Sr₃Au₂ in No. 148, +1.12% shear strain between [0001] and [11-20] by PBE -> density of states within about 0.4 eV of the Fermi energy 0.660 states/eV per atom, energy relative to the unstrained structure 0.139 meV atom⁻¹, shear stress component 0.120 GPa
YScInN₃ in No. 107 by PET-OMAD-S (machine-learned potential) -> lowest zone-center optical phonon frequency (negative if imaginary) 112.6 cm^-1
Mn₂OSe in No. 115 by PBEsol -> magnetization M 0.00 μ_B/atom
CuPt₇ in No. 225, +0.5% uniaxial strain along [110] by GFN1-xTB (tight binding) -> average volume per atom 16.8 A^3/atom [lab value: unstrained CuPt7 (Fm-3m): volume = 14.77 Å³/atom (diffraction)]
Bi₃SbTe₆ in No. 12 by PET-OMat-S+D3(BJ) (machine-learned potential) -> bulk elastic modulus 38 GPa
tungsten telluride, 2D slab by r²SCAN -> electron affinity (EA) 3.75 eV
CuMnSb in No. 119 by PBE -> average volume per atom 18.8 A^3/atom
Li₂NbSbO₆ in No. 146 by PBE -> unit-cell edge length a 5.282 angstrom, c-axis length 14.53 angstrom, ρ 4.607 g/cm³, nearest-neighbor distance averaged over all atoms 1.993 angstrom